r2SCAN predicts that ordered MgGe$_{0.5}$Sn$_{0.5}$O$_3$ [#9] (+0.5% isotropic strain within the (100) plane) has a V/N of 12.8 Å³ per atom.
rigid-ion Morse (force field) predicts that alumina [#33] (-1.2% isotropic strain within the (010) plane) has a V/N of 8.6 Å³ per atom. Experiment gives unstrained Al2O3 (Pna21) a volume of 8.97 Å³/atom (diffraction).
MACE-MPA-0 (machine-learned potential) gives AgCo [#43] a V/N of 14.6 Å³ per atom.
PBEsol predicts that CaPd$_5$ [#191] has a V/N of 17.5 Å³ per atom. As measured, it has a volume of 16.15 Å³/atom (diffraction).
MACE-MPA-0 (machine-learned potential) predicts that ordered Mg$_{0.5}$Cd$_{0.25}$Zn$_{0.25}$O [#123] (-1.5% isotropic strain within the (100) plane) has a V/N of 10.9 Å³ per atom.
PET-OMat-S+D3(BJ) (machine-learned potential) gives HfZrO4 [P-4m2] (+4.5% biaxial strain in the (001) plane) a V/N of 12.0 Å³ per atom.
r2SCAN gives bcc indium a V/N of 26.3 Å³ per atom. In experiments on In (I4/mmm), the volume is 25.49 Å³/atom (diffraction).
PBEsol predicts that BGaP$_2$ [#160] has a V/N of 15.6 Å³ per atom.